Computed values

* NpCo2 in Fd-3m, +1.5% biaxial strain in the (001) plane: MACE-MPA-0 (machine-learned potential) volume 14.5 Å³/atom [experiment: unstrained NpCo2 (Fd-3m): volume = 14.56 Å³/atom (diffraction)]
* Si5Ge6C in P3m1, -1.5% uniaxial strain along [0001]: SOGGA volume 19.4 Å³/atom
* Nb2PtAl3 in R-3m: DFT (r2SCAN) volume 15.6 Å³/atom
* PdInSb4 in P4/mmm: SevenNet-l3i5 (machine-learned potential) (remark: doubtful: it relaxed to a cell whose proportions differ from the given one's by over 8%) volume 30.5 Å³/atom
* beta-TeO2, -1.5% biaxial strain in the (001) plane: MACE-MPA-0+D3(BJ) (machine-learned potential) volume 15.5 Å³/atom [experiment: unstrained TeO2 (Pbca): volume = 15.36 Å³/atom (diffraction)]
* GdAgSe2 in I41md: DFT (r2SCAN) volume 25.2 Å³/atom
* C16H12N8S2 in P-1: r2SCAN+D3(BJ) volume 10.1 Å³/atom [experiment: volume = 10.72 Å³/atom (153 K, diffraction)]
* Li2AlGaSe4 in I-4: DFT (r2SCAN) volume 23.2 Å³/atom